Calculated properties

[MACE-MPA-0 (machine-learned potential)] r-BN, two-dimensional structure, 1L (remark: doubtful: it includes the strain energy of another functional's geometry): formation energy per atom = -1.28 eV atom⁻¹
[TPSS] Si7C4Ge3 [R3m] (remark: doubtful: it includes the strain energy of another functional's geometry): formation energy per atom = 0.24 eV atom⁻¹
[PET-OMAD-S (machine-learned potential)] RuYMg [Cmcm] (remark: doubtful: it relaxed to a cell whose proportions differ from the given one's by over 8%): formation energy per atom = -0.08 eV atom⁻¹
[LDA] β-Si3N4 (remark: doubtful: it includes the strain energy of another functional's geometry): formation energy per atom = -1.46 eV atom⁻¹; vs experimental value: formation enthalpy = -828 kJ/mol (powder, 298.15 K, fluorine combustion calorimetry)
[SCAN] Sn3Si5 [Cm]: formation energy per atom = 0.24 eV atom⁻¹
[MACE-MPA-0 (machine-learned potential)] TiZrSi4 [Amm2]: formation energy per atom = -0.60 eV atom⁻¹
[PET-OMat-S (machine-learned potential)] Mn2SeTe [R3m] (remark: not the ground state): formation energy per atom = -0.21 eV atom⁻¹
[r2SCAN+D3(BJ)] Al3PAs2 [P3m1] (remark: doubtful: it includes the strain energy of another functional's geometry): formation energy per atom = -0.64 eV atom⁻¹
[LDA] Al3Ga2ScN6 [Cm]: formation energy per atom = -1.43 eV atom⁻¹
[GGA-PBEsol] PtHfGe2 [Pmn21] (remark: doubtful: it includes the strain energy of another functional's geometry): formation energy per atom = -0.53 eV atom⁻¹
[MACE-MPA-0 (machine-learned potential)] Cr2Nb2CN [P4mm]: formation energy per atom = -0.57 eV atom⁻¹
[GGA-PBE] RbC8 [P6/mmm]: formation energy per atom = -0.15 eV atom⁻¹; vs experimental value: RbC8 (Fddd): formation enthalpy = -11.6 kcal/mol (298 K)